A sheet of 1T-SnSe2 (P-3m1) (2 layers) was studied in r2SCAN, where its IP equals 6.26 eV.

The (100) surface of In2AlN3 (Cmc21) (5.1 Å film) was studied in HSE06@PBE, where its IP equals 5.59 eV.

A sheet of HfNCl (R-3m) (2 layers) was studied in vdW-DF-C09, where its IP equals 6.67 eV.

Within WC, a (110) slab of ordered Mg0.6Zn0.4O (I4/mmm) (d_slab = 8.5 Å) is found to have an IP of 4.64 eV.

Within PBEsol, the (010) surface of Ta2O5 (Cmmm) (6.5 Å film) is found to have an IP of 5.65 eV.

Within LDA, a 2D form of MoSeTe (R3m) (2-layer) (remark: doubtful) is found to have an IP of 5.54 eV.

Within SCAN, a (11-20) slab of Ca2SbBr (P-6m2) (d_slab = 7.9 Å) is found to have an IP of 3.98 eV.

Within HSE06@PBE, a (10-10) slab of WZ InP (d_slab = 3.6 Å) is found to have an IP of 5.74 eV. When InP (phase not stated) is measured, the ionisation energy is 5.69 eV (photothreshold).

A (001) slab of rutile GeO2 (P42/mnm) (d_slab = 7.2 Å) was studied in HSE06, where its IP equals 8.35 eV.

Within PBEsol, the (001) surface of high-temperature clinoenstatite (MgSiO3) (C2/c) (4.9 Å film) is found to have an IP of 5.79 eV.

Within PBE+D3, a (110) slab of cubic Rb2Se (d_slab = 17.2 Å) is found to have an IP of 3.37 eV.

A (110) slab of Zn2GeO4 (I-42d) (d_slab = 12.6 Å) was studied in HSE06@PBE, where its IP equals 8.99 eV.

A 2D form of ordered InTe0.25Se0.25S0.5 (Cm) (2-layer) was studied in LDA (remark: doubtful), where its IP equals 5.45 eV.

Within PBEsol+D3(BJ), a 2D form of BiSbTe3 (R3m) (2-layer) (remark: doubtful) is found to have an IP of 4.80 eV.

Within PBEsol, a (11-20) slab of ordered Ga0.5In0.5As0.5Sb0.5 (P3m1) (d_slab = 6.6 Å) is found to have an IP of 4.97 eV.

A (0001) slab of α-quartz-type CO2 (d_slab = 4.6 Å) was studied in HSE06@PBE, where its IP equals 10.65 eV.

Within rev-vdW-DF2, a sheet of WMoO6 (Pm) (1 layer) (remark: doubtful) is found to have an IP of 8.40 eV.

A 2D form of GeSb2Te4 (R3m) (1L) was studied in HSE06 (remark: doubtful), where its IP equals 5.35 eV.

A (100) slab of AlKF4 (I-4m2) (d_slab = 11.0 Å) was studied in HSE06@PBE, where its IP equals 10.69 eV.

A (001) slab of rock-salt CaS (Fm-3m) (d_slab = 5.6 Å) was studied in PBE, where its IP equals 4.95 eV.

A (11-20) slab of CuAgI2 (P3m1) (d_slab = 8.6 Å) was studied in PBEsol, where its IP equals 5.02 eV.

A (110) slab of 3C-GaP (d_slab = 7.8 Å) was studied in PBE, where its IP equals 5.37 eV. When it is measured, the ionisation energy is 6.01 eV ((110) face).

A (10-11) slab of SnSb2S2Te2 (R-3m) (d_slab = 3.5 Å) was studied in r2SCAN, where its IP equals 4.60 eV.

Within PBE, a (100) slab of TiO2-II (Pbcn) (d_slab = 6.9 Å) is found to have an IP of 7.80 eV. Experimentally, TiO2 (anatase, I41/amd) has an ionisation energy of 7.3 eV (valence band maximum relative to vacuum).